Compound & Symmetry & Case & experimental value & Functional & Remark & Atomic volume [Å³ per atom] \\
\hline
titanium molybdenum nitride Ti$_{3}$Mo$_{5}$N$_{8}$ & Pmm2 & -1.5% uniaxial strain along [001] & - & DFT (PBE) & - & 10 \\
platinum tin silicide Pt$_{2}$SnSi & Pmn2$_{1}$ & +2% biaxial strain in the (001) plane & - & DFT (PBEsol) & - & 17 \\
sodium silver chloride NaAg$_{4}$Cl$_{5}$ & C2/m & - & - & DFT (PBE) & - & 22 \\
Chevrel-phase NaMo$_{6}$Se$_{8}$ & - & +1.2% biaxial strain in the (0001) plane & unstrained NaMo6Se8 (R-3): volume 20.66 Å³/atom (300 K, diffraction) & GFN1-xTB (tight binding) & - & 21 \\
Mn-Zn compound MnZn$_{3}$ & Pm-3m & - & volume 14.38 Å³/atom (diffraction) & SevenNet-l3i5 (machine-learned potential) & not the ground state & 14 \\
Ca-Cd compound CaCd & R-3m & - & - & optB88-vdW & doubtful: it relaxed to a cell whose proportions differ from the given one's by over 8% & 32 \\
alpha-CsCl & Pm-3m & - & volume 34.84 Å³/atom (diffraction) & DFT (PBE) & - & 37 \\
IrRh2Co9 & P-62m & +0.75% biaxial strain in the (0001) plane & - & DFT (PBE) & - & 12 \\
gallium aluminum antimonide GaAlSb$_{2}$ & R3m & +1.5% biaxial strain in the (0001) plane & - & PET-MAD-S 1.6 (machine-learned potential) & - & 30 \\
NbHfSr2O6 & P4/mmm, tetragonal & - & - & SevenNet-l3i5 (machine-learned potential) & - & 14 \\
SnHgSeTe & Pmm2 & +4.5% uniaxial strain along [010] & - & PET-OMat-S (machine-learned potential) & - & 31 \\
perovskite Ti$_{3}$AlN & - & at 3 GPa & - & DFT (PBEsol) & - & 13 \\
pyrite-type TiO$_{2}$ & - & at 8 GPa & TiO2 (P42/mnm) at ambient pressure: volume 10.38 Å³/atom (diffraction) & DFT (PBE) & - & 9 \\
hafnium platinum selenide HfPtSe$_{4}$ & P2/m & - & - & rev-vdW-DF2 & - & 24 \\
B1 BaSe & - & +2.4% uniaxial strain along [111] & unstrained BaSe (Fm-3m): volume 35.94 Å³/atom (diffraction) & PET-OMat-S (machine-learned potential) & - & 38 \\
Ti$_{2}$ZrCN$_{2}$ & P3m1 & +1% uniaxial strain along [1-100] & - & PET-OMat-S (machine-learned potential) & - & 11 \\